formula & space group & case & measured & functional & remark & result \\
\hline
B2 RuAl & Pm-3m & +1.2% uniaxial strain along [001] & - & DFT-PBE & - & lowest zone-centre optic mode frequency (negative when imaginary) 305.1 1/cm \\
CaZnO2 (calcium zinc oxide) & P-6m2, #187 & - & - & DFT-PBEsol & doubtful: it includes the strain energy of another functional's geometry & ΔH_f -2.07 eV/atom \\
manganese disulphide & Pa-3, #205 & - & MnS2 (pyrite, Pa-3): ordered moment 5 μB (for Mn) & DFT-PBEsol & - & N(E) within ~0.4 eV of E_F 0.649 states/eV per atom; spin polarization P close to the Fermi level -95.04 %; highest spin moment of any atom 1.094 μ_B \\
Zr4RuPt3Si4 (zirconium ruthenium platinum silicide) & Pm, #6 & - & - & WC & doubtful: it includes the strain energy of another functional's geometry & ΔH_f -1.14 eV/atom \\
CaPbSn2O6 (calcium lead tin oxide) & P4/mmm, #123 & at 20 GPa & - & DFT-PBEsol & - & cell volume per atom 12.0 Å^3/atom \\
NaAgSe & P4/nmm & -0.75% biaxial strain in the (001) plane & - & MACE-MPA-0 (machine-learned potential) & - & lowest zone-centre optic mode frequency (negative when imaginary) 61.68 1/cm \\
titanium monosulphide & P-6m2, #187 & +2% uniaxial strain along [0001] & - & GFN1-xTB (tight binding) & - & lowest zone-centre optic mode frequency (negative when imaginary) 236.4 1/cm \\
β-quartz germanium(IV) oxide & - & - & GeO2 (rutile, P42/mnm): band gap 4.68 eV (10 K, optical absorption) & DFT-PBE & - & theoretical smallest valence-to-conduction band gap at the same k-point 2.872 eV \\